Calculated properties

FeNb2VSe10 (space group Pm) was studied in r2SCAN+rVV10, where its volume equals 21.7 Å³/atom. sodium calcium niobium selenide (Na3Ca2NbSe6) (space group C2/m) was studied in r2SCAN+rVV10, where its volume equals 24.2 Å³/atom. TaPd6Zn (space group P4/mmm) was studied in r2SCAN meta-GGA, where its volume equals 14.9 Å³/atom. intermetallic Ti4Nb3In (space group P4/mmm) was studied in r2SCAN meta-GGA, where its volume equals 17.9 Å³/atom. Within r2SCAN meta-GGA, calcium nickel phosphide (CaNi2P2) (space group P-3m1) is found to have a volume of 16.0 Å³/atom. Experimentally, C20H18N2O6 (P-1) has a volume of 9.70 Å³/atom (150 K, diffraction). C20H18N2O6 (space group P-1) was studied in r2SCAN+rVV10, where its volume equals 8.8 Å³/atom. Within r2SCAN meta-GGA, intermetallic Zr3CoNi2Al3 (space group P-62m) is found to have a volume of 15.8 Å³/atom. Within r2SCAN meta-GGA, intermetallic MgRh2In2 (space group Imma) is found to have a volume of 18.8 Å³/atom.